TiAgF6 in P-1, #2 by MVS -> maximum atom-resolved spin moment 0.671 Bohr magnetons
gadolinium orthogallate in R-3c, #167, constrained to the GdAlO3 lattice by DFT-r2SCAN -> maximum atom-resolved spin moment 6.907 Bohr magnetons
Mn2CoAl in F-43m, #216, +3% isotropic strain within the (110) plane by DFT-HSE06 (remark: doubtful: the run may have ended in a false, metastable or unconverged electronic or spin state) -> maximum atom-resolved spin moment 3.797 Bohr magnetons
manganese(II) hexafluorotitanate in Fm-3m, #225 by PBEsol+U -> maximum atom-resolved spin moment 4.593 Bohr magnetons
Sr2RuAlO6 in Fm-3m, +1.5% biaxial strain in the (001) plane, other dimensions held by MS1 (remark: not the ground state; doubtful: the cell isn't fully relaxed) -> maximum atom-resolved spin moment 1.941 Bohr magnetons, ΔE vs. the undeformed cell 6.310 meV/atom, average in-plane stress (tensile positive) 5.928 GPa
Cs2MnF2Cl4 in I4/mmm, #139 by r²SCAN+SOC -> maximum atom-resolved spin moment 2.942 Bohr magnetons, magnitude of the largest atomic orbital magnetic moment 0.000 Bohr magnetons
CoNbO3 in R-3 by DFT-r2SCAN (remark: not the ground state) -> maximum atom-resolved spin moment 2.127 Bohr magnetons
defect chalcopyrite manganese gallium sulfide, -3% isotropic strain within the (001) plane by r²SCAN+SOC -> maximum atom-resolved spin moment 4.362 Bohr magnetons, magnitude of the largest atomic orbital magnetic moment 0.001 Bohr magnetons
NaMoIn2F6 in Fm-3m by r²SCAN+rVV10 -> maximum atom-resolved spin moment 1.954 Bohr magnetons
TbFCl2 in C2/c, #15 by TASK -> maximum atom-resolved spin moment 5.805 Bohr magnetons
Ba2LaRuO6 in R-3, #148, uniaxial strain ∥ [11-20]: +2% by DFT-HSE06 (remark: not the ground state) -> maximum atom-resolved spin moment 1.886 Bohr magnetons, ΔE vs. the undeformed cell 2.122 meV/atom, uniaxial normal stress (compression negative) 2.448 GPa [measured: unstrained Ba2LaRuO6 (P-1): ordered moment = 1.96 μB (powder, for Ru, neutron diffraction)]
LiRuF6 in P312, #149, +1.2% isotropic strain within the (0001) plane by DFT (LDA) -> maximum atom-resolved spin moment 1.484 Bohr magnetons
Sr2CoZnO2Se2 in P3m1, #156, uniaxial strain ∥ [11-20]: -0.5% by BLYP (remark: not the ground state) -> maximum atom-resolved spin moment 2.431 Bohr magnetons
SrMn2F6 in P-31m by DFT-r2SCAN -> maximum atom-resolved spin moment 4.432 Bohr magnetons
CuC4N2H4Cl2 in C2/m, #12, at 1.5 GPa by r²SCAN+D4 -> maximum atom-resolved spin moment 0.608 Bohr magnetons
RbCrS2 in R3m, #160, under biaxial strain of +2% in the (10-10) plane, other dimensions fixed by DFT-r2SCAN -> maximum atom-resolved spin moment 3.009 Bohr magnetons, ΔE vs. the undeformed cell 7.425 meV/atom, average in-plane stress (tensile positive) 2.623 GPa